{"formula": "pyrochlore yttrium dititanate", "measured": "volume = 11.70 Å³/atom (293 K, diffraction)", "xc": "r2SCAN", "volume [Å³ per atom]": 11.7}